DFT results

DFT (PBEsol) gives B₃N₂P (I4̄m2) a density of 3.330 g/cm3, a mean NN distance of 1.669 Å, a lattice parameter a of 2.772 Å, a c lattice constant of 11.86 Å and an average nearest-neighbor distance at the 4-coordinate P site of 1.866 Å. DFT (PBEsol) gives MgPbS₂ (P4/mmm) a density of 5.523 g/cm3, a mean NN distance of 2.807 Å, a mean separation ⟨d⟩ between lead and its 6 closest neighbors of 2.811 Å and a mean separation ⟨d⟩ between magnesium and its 6 closest neighbors of 2.811 Å. In the lab, Si (diamond, Fd-3m) shows a density of 2.329 g/cm³ (300 K). DFT (PBEsol) gives silicon-II a density of 3.102 g/cm3, a mean NN distance of 2.480 Å, a lattice parameter a of 4.784 Å, a c lattice constant of 2.628 Å and a shortest Si nearest-neighbor distance of 2.480 Å. Measurements on RbBr (Fm-3m) find a density of 3.36 g/cm³ and a = 6.892 Å (NaCl type). DFT (PBEsol) predicts that NaCl-type rubidium bromide has a density of 3.430 g/cm3, a mean NN distance of 3.421 Å, a lattice parameter a of 6.842 Å and an average nearest-neighbor distance at the 6-coordinate Rb site of 3.421 Å. When HfNi2 (Fd-3m) is measured, a = 6.906 Å (diffraction). DFT (PBEsol) gives C15 HfNi2 (Fd-3m) a density of 12.37 g/cm3, a mean NN distance of 2.552 Å, a lattice parameter a of 6.825 Å and an average nearest-neighbor distance at the 16-coordinate Hf site of 2.861 Å. In the lab, PbMoO4 (I41/a) shows a density of 6.95 g/cm³ (tetragonal 4/m, single crystal) and a = 5.41, c = 12.08 Å. DFT (PBEsol) gives scheelite-type lead molybdate a density of 6.917 g/cm3, a mean NN distance of 1.915 Å, a lattice parameter a of 5.429 Å, a c lattice constant of 11.96 Å and a mean separation ⟨d⟩ between molybdenum and its 4 closest neighbors of 1.780 Å. DFT (PBEsol) gives GeHfSiZr (P4/mmm) a density of 8.012 g/cm3, a mean NN distance of 2.677 Å, a lattice parameter a of 3.787 Å, a c lattice constant of 5.353 Å and an average nearest-neighbor distance at the 6-coordinate Ge site of 2.677 Å. DFT (PBEsol) gives Ir₆NbTa (Fm3̄m) a density of 20.23 g/cm3, a mean NN distance of 2.746 Å, a lattice parameter a of 7.768 Å, a mean separation ⟨d⟩ between tantalum and its 12 closest neighbors of 2.746 Å and a mean separation ⟨d⟩ between niobium and its 12 closest neighbors of 2.746 Å. DFT (PBEsol) gives Br₂KRb (P4/mmm) a density of 3.118 g/cm3, a mean NN distance of 3.358 Å, a mean separation ⟨d⟩ between potassium and its 6 closest neighbors of 3.358 Å and a mean separation ⟨d⟩ between rubidium and its 6 closest neighbors of 3.358 Å. DFT (PBEsol) gives HfWC2 (P-3m1) a density of 13.78 g/cm3, a mean NN distance of 2.241 Å, a lattice parameter a of 3.114 Å, a c lattice constant of 5.543 Å and an average nearest-neighbor distance at the 6-coordinate W site of 2.210 Å. DFT (PBEsol) predicts that InScAl2N4 (I-4) has a density of 4.494 g/cm3, a mean NN distance of 1.958 Å, a lattice parameter a of 4.687 Å, a c lattice constant of 9.074 Å and an average nearest-neighbor distance at the 4-coordinate Sc site of 2.090 Å. Experiment gives La (α, P63/mmc) a density of 6.17 g/cm³ (300 K). DFT (PBEsol) predicts that hcp lanthanum has a density of 6.672 g/cm3, a mean NN distance of 3.654 Å, a lattice parameter a of 3.659 Å, a c lattice constant of 5.963 Å and an average nearest-neighbor distance at the 12-coordinate La site of 3.657 Å.